Calculated properties

monteponite (CdO) by DFT (PBE) => V/N 13.6 Å³ per atom; vs measured: volume = 12.94 Å³/atom (diffraction)
TlAlSiS4 in I222, (100) surface by HSE06, with the vacuum from r2SCAN => HSE06 E<sub>vac</sub> − E<sub>VBM</sub> at the most stable surface 6.99 eV, electron affinity (EA) from the HSE06 hybrid functional 2.60 eV
SnS–10% SnSe solid solution with 10^18.55 cm⁻³ Na doping, grown at 300 °C (anion share 0.85) by r2SCAN (remark: an upper limit) => log10 of the number of compensating elementary charges per cm³ 12
RuThB<sub>2</sub> in #62, (010)-oriented surface by DFT (PBE) => work function φ 4.10 eV
HoPtAs in P63/mmc by DFT (r2SCAN) => enthalpy of formation -1.38 eV per atom
MoMg<sub>3</sub>O<sub>6</sub> in #146, (11-20)-oriented surface by DD-RSH-CAM, with the vacuum from r2SCAN+rVV10 => DD-RSH-CAM ionization potential 9.41 eV, E<sub>vac</sub> − E<sub>CBM</sub> (DD-RSH-CAM) 4.31 eV
orthorhombic perovskite HgKF<sub>3</sub> by DFT (r2SCAN) => V/N 17.2 Å³ per atom; vs measured: HgKF3 (Cmmm): volume = 17.15 Å³/atom (diffraction)
MoIrSi in Pnma by DFT (r2SCAN) => density ρ 12.35 g/cc, energy relative to competing phases -35 meV/atom, E<sub>coh</sub> 6.37 eV per atom, DOS(E<sub>F</sub>) 0.27 per eV per atom
half-Heusler AuLiSb by DFT (r2SCAN) => enthalpy of formation -0.50 eV per atom
Ti2W3CuC4 in P-6m2 by DFT (r2SCAN) => calculated E<sub>g</sub> 0.00 eV
SnSr<sub>2</sub>Se<sub>3</sub> in #44 by r2SCAN+rVV10 => net magnetization 0.00 μB per atom
double perovskite YBa<sub>2</sub>SbO<sub>6</sub> in #225, (311)-oriented surface by DFT (r2SCAN) (remark: may be polar) => surface energy γ 1.50 J/m²
Cs2CdS2 in Ibam by hybrid DFT (HSE06) => calculated minimum direct band gap 3.44 eV
C-type Lu<sub>2</sub>Si<sub>2</sub>O<sub>7</sub> by DFT (r2SCAN) (remark: without LO-TO splitting) => maximum zone-center phonon frequency (no LO-TO splitting) 1106 1/cm
HfO2: polar orthorhombic HfO2 with 1 N, 1 Ti and 1 H added, and 1 Hf and 2 O removed, in charge state +2, structure 6aff81 by PBEsol => total energy change from the initial state -0.54 eV
Rh<sub>2</sub>ThSi<sub>2</sub> in #139, (001)-oriented surface by DFT (r2SCAN) => surface energy γ 1.80 J/m²
Ca<sub>6</sub>TeO<sub>12</sub> in #148 by DFT (r2SCAN) => self-trapping energy E<sub>ST</sub> of a hole 1.03 eV, hole polaron level depth (ε<sub>pol</sub> − E<sub>VBM</sub>) 2.31 eV
Ir<sub>2</sub>Lu<sub>2</sub>B<sub>8</sub>H in #6, without spin polarization by DFT (r2SCAN) => enthalpy of formation -0.47 eV per atom
B₂Ir₂Sm in Fddd, #70 by DFT (r2SCAN) (remark: 4f moments left out) => net magnetization 0.00 μB per atom
Cd<sub>2</sub>HgF<sub>6</sub> in #139 by r2SCAN+rVV10, averaged at 300 K => ⟨m<sub>h</sub>*⟩ 15.51 mₑ
Zn<sub>2</sub>CuTe<sub>3</sub> in #36 by DFT (PBE) => V/N 28.1 Å³ per atom
RhTh<sub>3</sub> in #62 by DFT (r2SCAN) => enthalpy of formation -0.47 eV per atom
In<sub>3</sub>La<sub>7</sub>Ca<sub>2</sub>N<sub>3</sub> in #65, (010)-oriented surface by DFT (PBE) => surface energy γ 0.82 J/m²
cubic perovskite SrRbCl₃ by DFT (r2SCAN) => density ρ 2.58 g/cc, energy relative to competing phases 69 meV/atom, E<sub>coh</sub> 3.84 eV per atom